{"compound": "CsTh2Te3", "space_group": "P-3m1", "method": "r2SCAN", "B0 [GPa]": 40}
{"compound": "Lu2ReAl3", "space_group": "P63/mmc", "system": "(21-30) surface", "method": "r2SCAN", "surface formation energy [J/m²]": 1.62}
{"compound": "Rh-Pd-Pt compound Rh4Pd2Pt", "space_group": "R3m", "method": "r2SCAN", "modulus of rigidity [GPa]": 99, "Young's modulus [GPa]": 262}
{"compound": "NiHf(BO3)2", "space_group": "R-3", "method": "r2SCAN", "density [g/cc]": 6.12, "ΔE vs. competing phases [meV/atom]": 4, "cohesive energy per atom [eV per atom]": 6.71}
{"compound": "Gd-Rh compound Gd7Rh17", "space_group": "P-43m", "method": "r2SCAN", "modulus of rigidity [GPa]": 63, "Young's modulus [GPa]": 166}
{"compound": "Na2BeSiSe4", "space_group": "C2/c", "method": "r2SCAN", "electron density-of-states effective mass [mₑ]": 1.00, "DOS effective mass md* for holes [mₑ]": 1.94, "smallest vertical gap to the next band up among states near the conduction band edge [eV]": 0.00, "effective electron mass mn* in the direction of lowest mass [mₑ]": 0.41, "electron effective mass in the heaviest direction [mₑ]": 2.72, "abs(Ec↑ − Ec↓) [eV]": 0.00}
{"compound": "CaCdGe2N4", "space_group": "I-4", "method": "HSE06", "calculated direct band gap [eV]": 2.69, "calculated band-gap energy (incl. SOC) [eV]": 2.69}
{"compound": "CaMg2Be2Mo2N6", "space_group": "P-3m1", "method": "r2SCAN", "V/N [Å^3/atom]": 9.3}
{"compound": "CsTi3O3 (cesium titanium oxide)", "space_group": "C2/m", "method": "r2SCAN", "net magnetic moment μ [Bohr magnetons per atom]": 0.00}
{"compound": "Dy-Th-Ru compound Dy3ThRu3", "space_group": "R3m", "method": "r2SCAN", "modulus of rigidity [GPa]": 41, "Young's modulus [GPa]": 110}
{"compound": "K2PdSe2", "space_group": "Cmc21", "method": "HSE06", "calculated direct band gap [eV]": 2.36, "calculated band-gap energy (incl. SOC) [eV]": 2.01}
{"compound": "La5Cu3GaSi4BrF", "space_group": "R3m", "method": "r²SCAN+rVV10", "B0 [GPa]": 74}
{"compound": "V57Te7 (vanadium telluride)", "space_group": "Im-3m", "method": "r2SCAN", "remark": "the magnetic order is undecided", "net magnetic moment μ [Bohr magnetons per atom]": 0.00}
{"compound": "Cd2Zr3O8 (cadmium zirconium oxide)", "space_group": "C2/m", "system": "(100)-oriented surface", "method": "the study of adsorption in HSE06+D4 (starting from r²SCAN's structures)", "energy change on fluorine adsorption using the HSE06 hybrid functional with Grimme's D4 dispersion [eV]": 2.47}
{"compound": "Ba2ZnAs2S6", "space_group": "P21", "system": "(100)-oriented surface, against: CdTe", "method": "band alignment in G0W0 (on r²SCAN's bands)", "E_vac − E_VBM at the G0W0 level [eV]": 6.22, "E_vac − E_CBM (G_0W_0) [eV]": 2.95, "E_CBM − E_CBM(CdTe) at the G₀W₀ level [eV]": 1.54, "one-shot GW hole barrier ΔEv from CdTe [eV]": -0.06, "limiting energy barrier from CdTe calculated with one-shot GW [eV]": -0.06}
{"compound": "Lu7AgGe4O20", "space_group": "P-1", "method": "r2SCAN", "density [g/cc]": 7.55}
{"compound": "La2B4O9", "space_group": "P-1", "system": "(10-1)-oriented surface", "method": "r2SCAN", "surface formation energy [J/m²]": 0.78}
{"compound": "NaSr5GeSe5", "space_group": "P2", "method": "r2SCAN", "V/N [Å^3/atom]": 30.2}
{"compound": "KLaO(CO3)", "space_group": "P-6m2", "method": "PBEsol", "V/N [Å^3/atom]": 15.5, "measured": "KLaO(CO3) (Pcca): volume = 14.27 Å³/atom (diffraction)"}
{"compound": "Li18Cd11Sn10S38 (lithium cadmium tin sulfide)", "space_group": "P1", "method": "r2SCAN", "modulus of rigidity [GPa]": 15, "Young's modulus [GPa]": 40}
{"compound": "LaY12Zr2MoO24", "space_group": "R-3", "method": "r2SCAN", "density [g/cc]": 5.26, "ΔE vs. competing phases [meV/atom]": 142, "cohesive energy per atom [eV per atom]": 7.08}
{"compound": "BaBi2O4", "space_group": "C2/m", "system": "(401) surface", "method": "r²SCAN+rVV10", "surface formation energy [J/m²]": 0.32}
{"compound": "Mg3FeO4", "space_group": "Pm-3m", "system": "ion: H, by: interstitial, directions: 3", "method": "a learned potential (on structures that it relaxed and DFT didn't)", "MLFF-predicted migration energy Em for 3D diffusion of H_i [eV]": 0.39}
{"compound": "Na2MgGeO4", "space_group": "I-4", "method": "HSE06", "V/N [Å^3/atom]": 13.3}